Zr6RuTe2 (P-62m): calculated and measured properties

Lattice constant c
- calculated, r²SCAN: 3.636 Å
- experiment: 3.622 Å (polycrystal, 295 K, synchrotron powder XRD)

Lattice constant a
- calculated, r²SCAN: 7.874 Å
- experiment: 7.82 Å (polycrystal, 295 K, synchrotron powder XRD)